With DFT-PBEsol, we obtain for rhombohedral Li3SbS3 (space group R-3) (-2% (0001) biaxial strain) an atomic volume of 19.2 Å³ per atom.

With rev-vdW-DF2, we obtain for monoclinic Hf2S3Te (space group C2/m) (uniaxial strain ∥ [010]: -2%) an atomic volume of 23.9 Å³ per atom.

With MACE-MPA-0 (machine-learned potential), we obtain for monoclinic AuAs3O8 (space group C2/m) an atomic volume of 15.1 Å³ per atom.

With DFT-PBEsol, we obtain for K2Ga2As3 (space group P21/c) an atomic volume of 25.7 Å³ per atom. Experimentally, it has a volume of 25.95 Å³/atom (diffraction).

Calculations on hexagonal InNi3 (space group P6_3/mmc) (external pressure of 8 GPa) with SevenNet-0 (machine-learned potential) yield an atomic volume of 12.5 Å³ per atom.

Calculations on hexagonal FeScSb (space group P6_3mc) (AFM, alternating (0001) planes) with SOGGA yield an atomic volume of 17.0 Å³ per atom.

With SevenNet-l3i5 (machine-learned potential), we obtain for MnMo7 (space group P4/mmm) (+1.6% biaxial strain in the (100) plane) an atomic volume of 15.7 Å³ per atom.

With MACE-MPA-0 (machine-learned potential), we obtain for monoclinic Pt5Co (space group C2/m) (external pressure of 16 GPa) an atomic volume of 14.2 Å³ per atom.

Calculations on MgCu2F12 (space group P-4m2) (at 2 GPa) with MACE-MPA-0+D3(BJ) (machine-learned potential) yield an atomic volume of 13.2 Å³ per atom.

Calculations on PbCdSe2 (space group Pmc21) with DFT-PBEsol yield an atomic volume of 31.7 Å³ per atom.

Calculations on tetragonal Pt3CoY2Si4 (space group P-4m2) with DFT-r2SCAN yield an atomic volume of 16.6 Å³ per atom.

With PET-OMat-S (machine-learned potential), we obtain for rhombohedral NiCo2Fe5 (space group R3m) (+2.4% (0001) biaxial strain) an atomic volume of 11.8 Å³ per atom.